With r²SCAN, we obtain for the (001) surface of C16 Zr2Ni (space group I4/mcm) (no spin) a surface energy of 1.97 J/m². Calculations on GaZnAgTe3 (space group C222_1) (temperature: 300) with HSE06 yield a lattice thermal conductivity in its best direction at 300 K by the Boltzmann equation in HSE06 of 3.32 W/(m K), a mean lattice thermal conductivity with one isotope of each element at 300 K by the Boltzmann equation in HSE06 of 3.12 W/(m K), a share of the heat-carrying phonons' scattering that is by four-phonon collisions at 300 K by the Boltzmann equation in HSE06 of 18.9 %, a free path beyond which half of the heat is carried at 300 K by the Boltzmann equation in HSE06 of 142.9 nm, a lattice thermal conductivity along a at 300 K by the Boltzmann equation in HSE06 of 3.21 W/(m K) and a lattice thermal conductivity along b at 300 K by the Boltzmann equation in HSE06 of 2.75 W/(m K). With PBEsol, for the best-conducting or the mean polarisation, we obtain for Ga2Sc7Te2 (space group C2/m) (wavelength: 633, thickness: 10) (remark: above a zero of ε1 at 1.51 eV that is too damped to count) an energy of the lowest plasmon for the best-conducting or the mean polarisation of 14.74 eV. Calculations on scandium monotelluride (ScTe) (space group P6_3/mmc) with r²SCAN yield a volume of 25.4 Å³ per atom. As measured, it has a volume of 24.71 Å³/atom (293 K, diffraction).